Within GGA-PBE, alpha-cristobalite silicon(IV) oxide is found to have a cell volume per atom of 15.2 Å3/atom. When it is measured, the volume is 14.36 Å³/atom (301 K, diffraction).